When Sc5GaN6 (P4/mmm) (on the lattice of Sc5InN6) is calculated with SCAN, the calculated band gap Eg is 0.62 eV.
We ran mBEEF on Mg3LaHf2 (P4/mmm) and found that its formation energy per atom is 0.13 eV/atom.
We ran SG4 on NbCo3Te4 (P-43m) and found that its cell volume per atom is 21.3 Å³/atom.
We ran PBEsol+SOC on EuCuSF (P4/nmm) (+1% uniaxial strain along [001]) and found that its largest local magnetic moment (spin contribution) is 6.580 Bohr magnetons and its maximum absolute local orbital moment is 0.112 Bohr magnetons.
We ran HSE on SrCa3Pt2Pd (R3m) (R3m chemical order, 25% hetero-pairs) and found that its DOS near EF (about ±0.4 eV) is 0.273 states/eV per atom.
When PbAg2AlSe4 (I222) is calculated with optB86b-vdW, the DOS near EF (about ±0.2 eV) is 0.289 states/eV per atom.
We ran LDA on ZnSnSe3 (R-3) (remark: doubtful: it includes the strain energy of another functional's geometry) and found that its formation energy per atom is -0.37 eV/atom.
We ran HSE on Mn7Pd9 (I4/mmm) and found that its formation energy per atom is -0.72 eV/atom.
We ran GGA-PBEsol on CoNi2Cu3Al6 (Pm) (+4.5% biaxial strain in the (001) plane) and found that its magnetic moment is 0.00 μB/atom.
We ran MACE-MPA-0 (machine-learned potential) on Ti4NbW3Cu4 (P-1) and found that its Hill-averaged shear modulus GH is 73.30 GPa, its aggregate Young's modulus Y (VRH) is 193.2 GPa, its max. Γ phonon freq. (computed cell) is 255.7 1/cm, its energy per atom referenced to the I4mm atomic arrangement is 3.578 meV/atom, its Hill-averaged Poisson ratio is 0.318 and its longitudinal sound speed in the polycrystalline material is 5.236 km/s.
When Cr8Co (I4/mmm) (uniaxial strain ε = -2.4% along [100]) is calculated with r²SCAN, the magnetic moment is 0.36 μB/atom.
When Pb4SnSe5 (R-3m) is calculated with r²SCAN, the cell volume per atom is 29.1 Å³/atom.
We ran r²SCAN on Zr6C (P-31m) and found that its cell volume per atom is 21.3 Å³/atom.
We ran GGA-PBEsol on KCs3I4 (Cmmm) and found that its calculated min. direct gap is 3.814 eV.
We ran HSE on BaSeP2O8 (C2/m) (-4.5% biaxial strain in the (001) plane, other dimensions held) and found that its mean nearest-neighbour distance is 1.650 Å, its d_min(P–first shell) is 1.501 Å and its longest P–neighbour distance in the first coordination sphere is 1.539 Å.
When FePd4Au (Pmmm) (spin-parallel state) is calculated with LDA, the largest local magnetic moment (spin contribution) is 3.103 Bohr magnetons.
When MnFe2Si3 (Cmmm) is calculated with HSE12s, the DOS near EF (about ±0.2 eV) is 0.352 states/eV per atom, the electron spin polarization in an energy window around EF is 16.80 % and the largest local magnetic moment (spin contribution) is 3.240 Bohr magnetons.
When B2 VRu (Pm-3m) (input structure in space group P4/mmm) is calculated with WC (remark: doubtful: it includes the strain energy of another functional's geometry), the relative energy E_rel vs. the CsCl-type polymorph is -0.030 meV/atom.
When Hf3GeO8 (I-42m) (at the lattice parameters of Hf3SiO8) is calculated with HISS+SOC, the calculated min. direct gap is 7.613 eV, the Hill-averaged shear modulus GH is 70.71 GPa, the aggregate Young's modulus Y (VRH) is 194.9 GPa, the c11 is 455.7 GPa, the c12 is 254.6 GPa and the c13 is 146.6 GPa.
We ran HSE on Mg2Zn2S3Se (R3m) and found that its cell volume per atom is 22.1 Å³/atom.
We ran HSE06+D3 on CdClI (P21/m) (+2.4% uniaxial strain along [001]) and found that its cell volume per atom is 32.9 Å³/atom.
When Ir2AlGa (Fm-3m) is calculated with r²SCAN, the bulk modulus B0 is 252 GPa.
When PtPd2Cu9 (I4/mmm) (I4/mmm order with 67% unlike pairs) is calculated with r²SCAN, the cell volume per atom is 12.5 Å³/atom.
We ran r²SCAN on CoPtPdSi3 (P4mm) (at 5 GPa) and found that its DOS near EF (about ±0.2 eV) is 0.454 states/eV per atom.
We ran vdW-DF-cx on Na3GaTe4 (I-42m) and found that its calculated band gap Eg is 0.00 eV.
We ran vdW-DF-cx on Ni5CuAl4 (P4/mmm) and found that its calculated band gap Eg is 0.00 eV.
When Pd5SnPb (P4/mmm) is calculated with PET-OMAD-S (machine-learned potential), the Hill-averaged shear modulus GH is 47.29 GPa, the aggregate Young's modulus Y (VRH) is 127.3 GPa, the c11 is 180.9 GPa, the c12 is 111.2 GPa, the c13 is 119.1 GPa and the c33 is 177.8 GPa.
We ran WC on Zr2Ag (I4/mmm) and found that its DOS near EF (about ±0.2 eV) is 0.663 states/eV per atom and its mean carrier speed at the Fermi energy is 3.941 10⁵ m/s.
We ran rVV10 on C12H24N2Te2 (P-1) and found that its cell volume per atom is 9.8 Å³/atom.
When NaCu2VS4 (P-42m) (+2.4% uniaxial strain along [110], other dimensions held) is calculated with PBEsol+DMFT, the largest persistent d-electron local moment in the paramagnet is 0.010 Bohr magnetons and the max. d-shell μ_inst is 1.697 Bohr magnetons.
We ran revPBE0 on K2PdS2 (Cmc2_1) and found that its calculated band gap Eg is 3.08 eV.
We ran rVV10 on C3H12GaN (R3m) (at 8 GPa) and found that its cell volume per atom is 6.9 Å³/atom. Experimentally, C3H12GaN (R3m) at ambient pressure has a volume of 9.78 Å³/atom (150 K, diffraction).